Computed values

Formula & Symmetry & Theory & Remark & Bulk modulus [GPa] & experimental value \\
\hline
Bi2Ge3O9 & No. 176 & BEEF-vdW & - & 36 & - \\
hcp Sc & No. 194 & B3LYP & - & 58 & bulk modulus 56.6 GPa (CRC Handbook value) \\
Ca(OH)2 & P-3m1 & MS2, Reuss's bound, as under hydrostatic pressure & - & 30 & bulk modulus 39.6 GPa (trigonal portlandite (brucite group), single crystal, Brillouin spectroscopy) \\
PbBi2S4 & Pnma & vdW-DF3-opt2 & - & 54 & bulk modulus 51 GPa (galenobismutite, single crystal, third-order Birch-Murnaghan fit to 20.9 GPa, X-ray diffraction under pressure) \\
wolframite InNbO4 & - & PET-OMat, Reuss's bound at 300 K, on a structure that the potential relaxed and DFT didn't & - & 154 & bulk modulus 179 GPa (powder, synchrotron X-ray diffraction under pressure) \\
α-Fe2O3 & No. 167 & r²SCAN+rVV10 & - & 215 & bulk modulus 206.6 GPa (corundum) \\
Tl & P63/mmc & HSE06+D3 & - & 41 & bulk modulus 35.4 GPa \\
cubic KNbO3 & - & LDA & - & 205 & KNbO3 (Amm2): bulk modulus 142 GPa (high-pressure X-ray diffraction) \\
RbTi2(PO4)3 & R-3c & AM05 & - & 119 & bulk modulus 104 GPa (R-3c, single crystal, high-pressure single-crystal XRD) \\
La3S4 & I-43d & vdW-DF3-opt2 & - & 83 & bulk modulus 71.3 GPa (experimental value quoted in Table 1) \\
reedmergnerite (NaSi3BO8) & - & rev-vdW-DF2 & - & 74 & bulk modulus 69.8 GPa (triclinic feldspar, B ordered in T1o, single crystal, 300 K, high-pressure single-crystal X-ray diffraction) \\
CuInTe2 & No. 122 & optB88-vdW & - & 44 & bulk modulus 45.4 GPa (chalcopyrite) \\
half-Heusler HfCoSb & No. 216 & vdW-DF-cx & - & 155 & - \\
chromite (FeCr2O4) & - & PBE+D3 & D3 may have made this false & 186 & bulk modulus 203.3 GPa (chromite, spinel, single crystal, 298 K, adiabatic) \\
BaMn2P2 & No. 139 & r²SCAN, Reuss's bound at 300 K & - & 52 & - \\
jamesonite (Pb4FeSb6S14) & - & PBE0 & - & 24 & - \\
cubanite (CuFe2S3) & Pnma & r2SCAN & - & 70 & bulk modulus 55.3 GPa (cubanite, single crystal, isothermal, pressure derivative assumed 4, static compression) \\
ZrSiS & No. 129 & r²SCAN+D3 & - & 139 & bulk modulus 141 GPa (tetragonal PbFCl-type, high-pressure synchrotron XRD) \\
dolomite CaMg(CO3)2 & No. 148 & r²SCANh, Reuss's bound, as under hydrostatic pressure & - & 96 & bulk modulus 94.9 GPa (dolomite, isotropic polycrystal average) \\
LaRu4Sb12 & No. 204 & PBEsol & - & 107 & bulk modulus 98 GPa (filled skutterudite) \\
monoclinic CuMnO2 & - & AM05 & - & 116 & bulk modulus 116 GPa (monoclinic distorted delafossite, powder, synchrotron XRD in diamond anvil cell) \\
Sr(NO3)2 & Pa-3 & r²SCANh & - & 37 & bulk modulus 33.7 GPa (at 293 K) \\
MnSiO3 & No. 14 & BLYP, Reuss's bound, as under hydrostatic pressure & - & 112 & bulk modulus 102 GPa (clinopyroxene P21/c) \\
fluorite EuF2 & - & B3LYP & - & 68 & bulk modulus 64.4 GPa (fluorite, 300 K, adiabatic, ultrasonic pulse) \\
monoclinic Cu2GeS3 & - & PBE & - & 72 & - \\
ScF3 & No. 221 & BEEF-vdW & - & 85 & bulk modulus 61 GPa (290 K, neutron powder diffraction) \\
CeSn3 & No. 221 & rev-vdW-DF2 & - & 61 & bulk modulus 54 GPa \\
YAlO3 & Pnma & rVV10 & - & 190 & bulk modulus 204 GPa (room-temperature measured value quoted from Poirier) \\
scheelite ZrGeO4 & - & r²SCANh & - & 236 & bulk modulus 238 GPa \\
inyoite (CaB3O3(OH)5·4H2O) & - & revPBE & it relaxed far from the starting structure & 13 & - \\
MnWO4 & P2/c & revPBE+D3 & D3 may have made this false & 125 & bulk modulus 131 GPa (single crystal, high-pressure single-crystal diffraction of Macavei and Schulz) \\
Bi2Ga4O9 & No. 55 & r2SCAN & - & 102 & bulk modulus 102 GPa (synchrotron powder XRD in diamond anvil cell) \\